* Dy3BiO3 [C2/m]: DFT (r2SCAN) formation energy -3.08 eV/atom
* orthorhombic ErSeI [Pmmn]: r2SCAN+D4 formation energy -1.95 eV/atom
* tetragonal LaCuSbO [P4/nmm], (101) surface plane: DFT (r2SCAN) surface energy 0.69 J/m2
* monoclinic CuNbTe2 [P2_1/m]: r2SCAN+rVV10 magnetic moment 0.00 μB/atom
* A15 Ta3Sn, (211) surface plane: r2SCAN+rVV10 work function 4.10 eV
* BaPbO3 [Imma]: DFT (r2SCAN) volume 15.8 Å³/atom [experiment: volume = 15.44 Å³/atom (diffraction)]
* Co3Be5 [Im-3m], (110) surface: DFT (r2SCAN) adsorption energy of whole H2O in r2SCAN -0.71 eV
* tetragonal Sc2Co5GaB2 [P4/mbm]: DFT-PBEsol bulk modulus 201 GPa
* trigonal Ti6Pb2O [P-3m1]: DFT (r2SCAN) volume 16.6 Å³/atom
* orthorhombic Mg32Pt16AlSn15 [Fmm2]: DFT (r2SCAN) calculated band gap 0.00 eV
* hexagonal Ba3FeN3 [P6_3/m]: DFT (r2SCAN) density 5.35 g/cm³, energy above competing phases -57 meV/atom
* tetragonal NaAg5In [I-4m2]: DFT (r2SCAN) shear modulus 23 GPa, Young's modulus 63 GPa
* tetragonal LiRh2Si2 [P4/mbm], (111) surface plane: DFT (r2SCAN) surface energy 1.46 J/m2
* tetragonal Sc4Ga2O [I4/mmm]: RPA on RPBE's orbitals, for r2SCAN+rVV10's lowest face surface energy by the RPA 1.11 J/m²
* Hf5Ge4 [Pnma]: DFT (r2SCAN) formation energy -0.76 eV/atom
* hexagonal La2O2S [P-3m1]: DFT (r2SCAN) volume 19.9 Å³/atom [experiment: volume = 19.70 Å³/atom (diffraction)]
* orthorhombic Y3PtO [Cmcm], (041) surface plane: r2SCAN+rVV10 work function 3.27 eV
* Zr7Pd16TlGa8 [Fm-3m]: DFT (r2SCAN) volume 16.6 Å³/atom
* tetragonal Fe6PbGe [P4/mmm]: DFT (r2SCAN) largest atomic moment 2.83 μB, magnetisation 1.73 T, size of the spin polarisation at Fermi level 33 %, lead of parallel spins over the best other order 115 meV per magnetic atom
* triclinic Ca3Fe3N5 [P1]: DFT (r2SCAN) magnetic moment 0.00 μB/atom
* orthorhombic Na3AgSe2 [Ibam]: DFT (r2SCAN) density 3.56 g/cm³, energy above competing phases 8 meV/atom, cohesive energy 2.86 eV/atom
* TmFe3Si2 [P6/mmm]: DFT (r2SCAN) bulk modulus 145 GPa
* monoclinic strontium aluminate: hybrid DFT (HSE06) magnetic moment 0.00 μB/atom
* calcite-type TiBO3 [R-3c]: r2SCAN+rVV10 magnetic moment 0.20 μB/atom
* β-NaFeO2-type cadmium germanium nitride: DFT (r2SCAN) volume 13.1 Å³/atom
* hexagonal YPt5 [P6/mmm], (20-21) surface plane: DFT (r2SCAN) work function 4.64 eV
* NaZn2InTe4 [I-42m]: r2SCAN+rVV10 calculated least direct gap 1.48 eV, calculated band gap with spin-orbit coupling 1.22 eV
* CsHg2Br5 [P21/m]: DFT (r2SCAN) shear modulus 4 GPa, Young's modulus 10 GPa
* triclinic ordered Sb2Se0.75S2.25 [P-1], F interstitial defect: the study of a defect (r2SCAN+rVV10, against HSE06's band edges) defect's formation energy in mid-gap, under the growth that favours it 0.33 eV, interstitial's formation energy in mid-gap, from its element -2.78 eV
* hexagonal Hf3AuC2 [P6_3/mmc]: DFT (r2SCAN) volume 15.1 Å³/atom
* monoclinic Mg5CdS6 [C2/m]: hybrid DFT (HSE06) calculated band gap 3.06 eV
* triclinic SrPbGeO5 [P-1]: DFT (r2SCAN) volume 14.4 Å³/atom